monoclinic InGa3Al4As8 (C2) was studied in PET-MAD-S 1.6 (machine-learned potential) (remark: without LO-TO splitting), where its highest zone-center phonon equals 362 cm-1.
W4Ni (I4/m) (on the lattice of Fe4Ni) was studied in PBEsol, where its calculated band gap equals 0.00 eV.
orthorhombic Co3Ni3Cu2 (Pmn2_1) (under +2.25% shear between [010] and [100]) was studied in EAM (force field), where its energy relative to the unstrained cell equals 0.978 meV/atom and its shear stress equals 1.230 GPa.
Within PBEsol, tetragonal Hf2ZrTiO8 (P-42m) (+0.5% (001) biaxial strain) is found to have a volume of 10.7 Å³/atom.
monoclinic Zr2S2SeTe (Pm) was studied in r2SCAN+rVV10, where its volume equals 25.8 Å³/atom.
Within BLYP, orthorhombic SrLaLiSTe2 (Cmcm) is found to have a calculated smallest direct gap of 1.496 eV.
Within HSE06, Zr3PtPdNiAl3 (P-62c) (remark: doubtful: it includes the strain energy of another functional's geometry) is found to have a formation energy of -0.95 eV/atom.
Within mBEEF, monoclinic Pd3TaTeSe7 (Pm) (-1.2% [001] uniaxial strain) is found to have a density of states within about 0.4 eV of the Fermi level of 0.391 states/eV per atom.
Within r2SCAN, tetragonal Ba5SrLa2In8 (I4/mmm) (-1% (100) biaxial strain) is found to have a density of states within about 0.4 eV of the Fermi level of 0.630 states/eV per atom, an energy relative to the unstrained cell of 1.780 meV/atom and a mean in-plane stress, positive in tension of -0.783 GPa.
Within PET-OMat-S (machine-learned potential), cubic Be4FeSn (F-43m) is found to have a longitudinal speed of sound in a polycrystal of 6.960 km/s, a transverse speed of sound in a polycrystal of 4.126 km/s and an elastic Debye temperature of 630.0 K.
Within PBEsol, orthorhombic Ag3Zn6Ga2BO12 (I222) ((010)-plane biaxial strain: +2.25%, cell clamped out of plane) is found to have an energy relative to the unstrained cell of 10.81 meV/atom and a mean in-plane stress, positive in tension of 6.553 GPa.
Within r2SCAN, monoclinic In2C3N6 (C2/m) is found to have a lattice constant a of 13.61 Å, a lattice constant b of 3.620 Å, a lattice constant c of 5.185 Å, a density of 4.547 g/cm³, a mean distance to the nearest neighbour of 1.394 Å and a β of the conventional cell of 90.23 °.
Measurements on unstrained Fe3Sn (P63/mmc) find a volume of 13.98 Å³/atom (diffraction). hexagonal Fe3Sn (P6_3/mmc) (-0.5% [1-100] uniaxial strain) was studied in PET-OMat-S (machine-learned potential), where its volume equals 13.9 Å³/atom.
rhombohedral HfTi4C5 (R-3m) (-1.5% [11-20] uniaxial strain) was studied in PET-OMat-S (machine-learned potential), where its energy relative to the unstrained cell equals 2.953 meV/atom and its uniaxial stress, positive in tension equals -5.908 GPa.
Within PBEsol, Ru2Pt (P-3m1) (at 20 GPa) is found to have a magnetic moment of 0.35 μB/atom.
Within r2SCAN, monoclinic InAuAs2 (C2/m) (+1.6% (001) biaxial strain) is found to have a density of states within about 0.2 eV of the Fermi level of 0.225 states/eV per atom, a mean Fermi velocity of 9.071 10⁵ m/s, an energy relative to the unstrained cell of 4.228 meV/atom and a mean in-plane stress, positive in tension of 1.916 GPa.
Within HSE06, tetragonal GaSnBi (I4mm) (-1% (100) biaxial strain) is found to have a density of states within about 0.2 eV of the Fermi level of 0.391 states/eV per atom, a mean Fermi velocity of 13.25 10⁵ m/s, an energy relative to the unstrained cell of 1.205 meV/atom and a mean in-plane stress, positive in tension of -0.872 GPa.
Within BLYP, monoclinic Pt3Ni3Ge4 (Cm) (at a pressure of 10 GPa) is found to have a density of states within about 0.2 eV of the Fermi level of 0.401 states/eV per atom.
Within PBEsol, orthorhombic Rb2SiSb2 (Ibam) is found to have a lowest optical phonon at the zone centre (negative if imaginary) of 42.98 cm⁻¹.
Within LAK, orthorhombic Li2O (Pnma) (at a pressure of 12 GPa) is found to have a calculated smallest direct gap of 8.466 eV.
Within vdW-DF3-opt1, rocksalt LaS is found to have a density of states within about 0.2 eV of the Fermi level of 0.570 states/eV per atom, a mean Fermi velocity of 6.941 10⁵ m/s, a shear modulus (Hill average) of 42.36 GPa, a Young's modulus (Hill average) of 109.8 GPa, an elastic constant C11 of 220.4 GPa and an elastic constant C12 of 24.04 GPa.
Within PBEsol, cubic TiSiO4 (F-43m) is found to have an electron effective mass of 3.58 m_e.
In experiments on SrCl2 (Fm-3m), the band gap is 7.5 eV. In experiments on SrCl2 (fluorite, Fm-3m), the shear modulus is 14.41 GPa (single crystal, 298 K, isotropic Hill average from single-crystal elastic constants, Brillouin scattering). Within HSE06+D3, rhombohedral SrCl2 (R-3m) is found to have a calculated smallest direct gap of 6.493 eV, a shear modulus (Hill average) of 6.89 GPa, a Young's modulus (Hill average) of 18.06 GPa, an elastic constant C11 of 37.88 GPa, an elastic constant C12 of 11.52 GPa and an elastic constant C13 of 13.25 GPa.
Within SevenNet-0 (machine-learned potential), Ac2HfN2S2 (I4/mmm) is found to have a volume of 19.8 Å³/atom.
triclinic C14H14N4O4 (P-1) (at a pressure of 1 GPa) was studied in HSEsol, where its calculated band gap equals 3.07 eV.
Within r2SCAN, hexagonal CsIBr2 (P6_3/mmc) is found to have a volume of 61.8 Å³/atom.
Within PET-OMat-S (machine-learned potential), tetragonal K2In3 (I4/mmm) is found to have a volume of 38.2 Å³/atom.
Within PBEsol, monoclinic Ba2BiTaO6 (C2/m) (under uniaxial strain of +2% in the [100] direction, other dimensions fixed) is found to have a mean distance to the nearest neighbour of 2.170 Å, a shortest distance from O to its first shell of neighbours of 2.000 Å and a longest distance from O to its first shell of neighbours of 2.009 Å.
rhombohedral RbIrF6 (R-3m) was studied in SevenNet-0 (machine-learned potential), where its lowest optical phonon at the zone centre (negative if imaginary) equals -39.22 cm⁻¹.
SrCa7Ni4 (P1) (+4.5% biaxial strain in the (100) plane) was studied in r2SCAN+rVV10, where its calculated band gap equals 0.00 eV.
rhombohedral In4Al3As4P3 (R3m) (at a pressure of 3 GPa) was studied in r2SCAN, where its change in volume equals -3.873 %.
alpha-CF4 (C2/c) was studied in r2SCAN+D3(BJ), where its electron effective mass equals 0.67 m_e.